First-principles data

Q: What does GGA-PBEsol give for CaSc2Te3 in P-3m1 (on the lattice of CaY2Te3)?
A: The computed band gap is 0.00 eV.

Q: What does BLYP give for PtIn2 in Fm-3m (+1.2% biaxial strain in the (111) plane)?
A: The computed band gap is 0.00 eV.

Task: estimate the PBEsol+SOC result for trigonal In5AlP4As2 in P3m1 (biaxially strained by +2.4% in the (0001) plane).
Answer: computed band gap 0.22 eV

Task: estimate the B3PW91 result for β-Ga2O3 (biaxially strained by -2% in the (001) plane).
Answer: computed band gap 4.60 eV
In experiments on unstrained Ga2O3 (monoclinic, C2/m), the band gap is 4.9 eV.

Task: estimate the HSE result for hexagonal Sc2Se in P6_3mc (in the Sc2S lattice).
Answer: computed band gap 0.00 eV

Q: What does HSE give for tetragonal Ba3In2O6 in I4/mmm (biaxially strained by +2% in the (110) plane)?
A: The computed band gap is 2.03 eV.
Experiment gives unstrained Ba3In2O6 (tetragonal, I4/mmm) a band gap of 2.8 eV (powder).

Q: What does r²SCAN give for cubic Ba2AlTaO6 in Fm-3m (under an applied pressure of 8 GPa)?
A: The computed band gap is 4.20 eV.

Task: estimate the HSE result for orthorhombic Ta4Nb4MnFe in Cmmm ([010] axis strained uniaxially by +0.8%).
Answer: computed band gap 0.00 eV

Task: estimate the HSE result for rhombohedral Sc3In3GaN7 in R3m (biaxially strained by -0.5% in the (0001) plane).
Answer: computed band gap 1.68 eV

Task: estimate the r²SCAN result for rhombohedral K2BaSnI6 in R3.
Answer: computed band gap 3.22 eV

Q: What does rev-vdW-DF2 give for trigonal Cs2LiIrBr6 in P-3m1?
A: The computed band gap is 1.51 eV.

Task: estimate the GGA-PBEsol result for hexagonal KBeP in P-6m2.
Answer: computed band gap 1.04 eV

Task: estimate the HSE result for trigonal Hg2Cd4SeTe5 in P3m1.
Answer: computed band gap 0.72 eV

Q: What does GGA-PBEsol give for tetragonal Y2PtCu in P4/mmm?
A: The computed band gap is 0.00 eV.

Task: estimate the HSE result for cubic ordered CdTe0.25S0.75 in P-43m.
Answer: computed band gap 1.64 eV

Q: What does DFT-LDA give for rhombohedral Pb4SSe2Te in R3m?
A: The computed band gap is 0.39 eV.

Q: What does GW (G0W0 from PBEsol) give for rhombohedral Li4AgCl5 in R3m ([1-100] axis strained uniaxially by -1%)?
A: The computed band gap is 4.89 eV.

Q: What does GGA-PBEsol give for orthorhombic ZnSnN2 in Pna2_1?
A: The computed band gap is 0.15 eV.

Q: What does r2SCAN+D3(BJ) give for rhombohedral Fr4ZnAs2 in R-3m?
A: The computed band gap is 0.60 eV.

Q: What does HSE give for orthorhombic Ge2N2O in Cmc2_1 ([010] axis strained uniaxially by +2%)?
A: The computed band gap is 4.41 eV.

Q: What does TM give for tetragonal Nb2TaMo3 in P4mm?
A: The computed band gap is 0.00 eV.

Task: estimate the HISS result for cubic CdRh2In in Fm-3m.
Answer: computed band gap 0.00 eV

Task: estimate the r2SCAN+SOC result for tetragonal ordered Hf0.5Zr0.5Rh3 in P4/mmm.
Answer: computed band gap 0.00 eV

Q: What does M06 give for Ca2ScO3Cl in P4/nmm?
A: The computed band gap is 6.09 eV.